Calculated properties

LDA gives Fe$_4$Co$_3$Pd (Im$\bar{3}$m, no. 229) a lowest zone-center optical phonon frequency (negative if imaginary) of -117.1 cm⁻¹.
r2SCAN predicts that YBiO$_2$Te (I4mm, no. 107) (remark: doubtful: it includes the strain energy of another functional's geometry) has an E$_f$ of -2.15 eV/atom.
PBEsol gives Ca$_2$NH (P$\bar{3}$m1, no. 164) (-3% [0001] uniaxial strain, lateral dimensions fixed) an average nearest-neighbour interatomic distance of 2.427 Å, a shortest center-to-vertex distance in the Ca coordination polyhedron of 2.364 Å and a maximum distance from Ca to its first-shell neighbors of 2.617 Å.
LDA gives B2 ZrRu (Pm-3m) a DOS near E$_F$ (about ±0.2 eV) of 0.313 states/eV per atom.
LAK predicts that GeSi$_4$C (P3m1, no. 156) has a V/N of 17.7 Å^3/atom.
PET-OMat-S (machine-learned potential) predicts that CoAl (C2/m, no. 12) (biaxially strained by +2% in the (010) plane, cell otherwise fixed) has a strain energy of 9.917 meV atom⁻¹ and a mean in-plane stress (negative in compression) of 6.224 GPa.
PET-OMAD-S (machine-learned potential) gives CdSnSiGeO7 (P1) (+2.4% uniaxial strain along [010], other dimensions held) a strain energy of 4.771 meV atom⁻¹ and a uniaxial stress σ (positive in tension) of 5.043 GPa.
PBEsol predicts that CoNiCuAl$_3$ (Pm, no. 6) (biaxially strained by -2.25% in the (010) plane, cell otherwise fixed) (remark: doubtful) has a strain energy of 14.13 meV atom⁻¹.
PBEsol gives ordered In$_{0.5}$Al$_{0.25}$Ga$_{0.25}$Sb$_{0.5}$As$_{0.5}$ (Fmm2, no. 42) an E$_f$ of -0.15 eV/atom.
PBE+D3(BJ) predicts that ordered BiSbSe$_{0.5}$Te$_{2.5}$ (Cm, no. 8) (+3% uniaxial deformation along [010]) has a strain energy of 4.298 meV atom⁻¹ and a uniaxial stress σ (positive in tension) of 1.426 GPa.
r2SCAN predicts that HfIn$_3$N$_4$ (Pm$\bar{3}$m, no. 221) has a DOS near E$_F$ (about ±0.2 eV) of 0.269 states/eV per atom.
r2SCAN gives Si$_5$C$_3$Ge$_2$ (I$\bar{4}$m2, no. 119) (remark: doubtful: the k-mesh, or the interpolation on it, may be too coarse) a DOS near E$_F$ (about ±0.2 eV) of 0.151 states/eV per atom.
PBEsol predicts that BaLaBiCl$_8$ (C2, no. 5) (+2% uniaxial deformation along [010]) has an a-axis length of 8.557 Å, a b of 12.85 Å, a c of 5.331 Å, a D$_{calc}$ of 4.478 g/cm^3, an average nearest-neighbour interatomic distance of 2.865 Å and a shortest center-to-vertex distance in the La coordination polyhedron of 2.834 Å.
r2SCAN predicts that Zr$_3$GeO$_8$ (P4/mmm, no. 123) (remark: without LO-TO splitting) has a highest Γ-point phonon frequency of 696 cm⁻¹.
r2SCAN predicts that W3Re (Immm) has an E$_f$ of 0.03 eV/atom.
PBEsol gives PtPdSi2 (P21/m) a shortest center-to-vertex distance in the Pt coordination polyhedron of 2.430 Å and a maximum distance from Pt to its first-shell neighbors of 2.912 Å.
LDA gives MgW (Cmmm, no. 65) (remark: without LO-TO splitting) a highest Γ-point phonon frequency of 296 cm⁻¹.
HSE06@PBE gives Al4P2AsSb (Pmm2) a theoretical E$_g$ of 1.12 eV.
PBE gives a two-dimensional crystal of Sb$_2$Se$_2$Te (uniaxial ΔL/L$_0$ = +2.25% along the in-plane direction orthogonal to a shortest lattice vector) an electron affinity χ of 4.91 eV.
Experimentally, ZrSiO4 (I41/amd) has a volume of 10.99 Å³/atom (diffraction). MACE-MPA-0 (machine-learned potential) gives ZrSiO$_4$ (F$\bar{4}$3m, no. 216) a V/N of 24.1 Å^3/atom.
LDA predicts that TaP (P$\bar{6}$m2, no. 187) (-1.2% biaxial strain parallel to (0001)) has a lowest zone-center optical phonon frequency (negative if imaginary) of 352.1 cm⁻¹.
Experimentally, Mg2Sn (Fm-3m) has a volume of 25.73 Å³/atom (diffraction). PBEsol gives antifluorite Mg$_2$Sn (Fm$\bar{3}$m, no. 225) a V/N of 25.5 Å^3/atom.
Experimentally, Sn (Fd-3m) has a = 6.49 Å (293 K, semiconducting tin) and a density of 5.77 g/cm³ (α (gray), 293 K). PBEsol gives α-Sn an a-axis length of 6.529 Å, a D$_{calc}$ of 5.667 g/cm^3 and an average nearest-neighbour interatomic distance of 2.827 Å.
PBEsol gives LiCd5O3F5 (R3m) (-1% biaxial strain in the (0001) plane) a theoretical E$_g$ of 0.76 eV.
PBE gives ordered Ba$_{0.5}$Sr$_{0.5}$NbO$_3$ (P4/mmm, no. 123) (remark: doubtful: it includes the strain energy of another functional's geometry) an E$_f$ of -2.81 eV/atom.
optB88-vdW gives KAlMo2O8 (P-3m1) a V/N of 15.7 Å^3/atom.
SCAN gives Cs$_2$PbSnCl$_6$ (P4/mmm, no. 123) (remark: doubtful: it includes the strain energy of another functional's geometry) an E$_f$ of -1.68 eV/atom.
PBEsol predicts that AlB2N3 (P3m1) has a lowest zone-center optical phonon frequency (negative if imaginary) of 123.0 cm⁻¹, a mean electronic dielectric constant ε$_∞$ of 4.929, a directionally averaged long-wavelength refractive index of 2.220 and a n$_e$ − n$_o$ of 0.038.
PET-OMAD-S (machine-learned potential) gives TaW$_3$N$_4$ (Amm2, no. 38) a V/N of 10.2 Å^3/atom.
GFN1-xTB (tight binding) predicts that Ga4AlAs5 (Imm2) has a lowest zone-center optical phonon frequency (negative if imaginary) of 51.20 cm⁻¹.
GW (G0W0@PBE) gives ordered In$_{0.5}$Al$_{0.5}$Sb (P3m1, no. 156) a theoretical E$_g$ of 0.73 eV.
Experimentally, MgZn2O3 (alloy, P63mc) has a band gap of 3.99 eV (film, optical transmission). HSE06@PBE gives MgZn$_2$O$_3$ (Imm2, no. 44) (applied [001]–[100] shear of +1.8%) a theoretical E$_g$ of 3.13 eV.